DFT (PBEsol) predicts that BaPdNiAs2 (I-4m2) (-1% biaxial strain in the (110) plane) has a strain normal to the (110) plane of 1.169 %.

DFT-LDA gives Sr2HfNbO6 (P4/mmm) (+1.5% uniaxial strain along [110]) a volume of 13 Å³/atom.

EAM (force field) predicts that L10 NiFe (P4/mmm) (+1.6% uniaxial strain along [001]) has a volume of 11 Å³/atom. When unstrained NiFe (P4/mmm) is measured, the volume is 11.49 Å³/atom (diffraction).

PBE+SOC gives hexagonal AlTi₃Si₂ (P6₃/mmc, #194) a density of states within about 0.4 eV of the Fermi level of 0.605 states/eV per atom.